zinc-blende CdS (F-43m, no. 216), +1% [001] uniaxial strain / r2SCAN / volume 25 Å³/atom; vs measured: unstrained CdS (F-43m): volume 24.81 Å³/atom (diffraction)
NbLiO3 (Pna21, no. 33) / SevenNet-l3i5 (machine-learned potential) / volume 11 Å³/atom; vs measured: NbLiO3 (R3c): volume 10.63 Å³/atom (293 K, diffraction)
δ-WN (P-6m2, no. 187), +1% [1-100] uniaxial strain / PBEsol / volume 10 Å³/atom; vs measured: unstrained WN (P-6m2): volume 10.23 Å³/atom (diffraction)
InGa2B3P6 (P3m1, no. 156) / rev-vdW-DF2 / volume 17 Å³/atom
AlIn2YN4 (I4/mmm, no. 139), at a pressure of 2 GPa / MACE-MPA-0+D3(BJ) (machine-learned potential) / volume 12 Å³/atom
BiOF (Pbcm, no. 57) / PBEsol / volume 15 Å³/atom; vs measured: BiOF (P4/nmm): volume 14.66 Å³/atom (diffraction)
ZnBa3P2S (P4/mmm, no. 123) / PET-MAD-S 1.6 (machine-learned potential) / volume 33 Å³/atom
Ag5F3I2 (Immm, no. 71), at a pressure of 3 GPa / MACE-MPA-0+D3(BJ) (machine-learned potential) / volume 18 Å³/atom
BiNa (P4/mmm, no. 123), at a pressure of 1 GPa / PBEsol / volume 27 Å³/atom
WSTe (R3m, no. 160), +0.5% (0001) biaxial strain / PET-OMat-S+D3(BJ) (machine-learned potential) / volume 21 Å³/atom
Pb3Si (R3m) / PBE / volume 37 Å³/atom
CsVBr3 (P63/mmc), +3% biaxial strain in the (0001) plane / PET-OMat-S+D3(BJ) (machine-learned potential) / volume 33 Å³/atom; vs measured: unstrained CsVBr3 (P63/mmc): volume 31.36 Å³/atom (diffraction)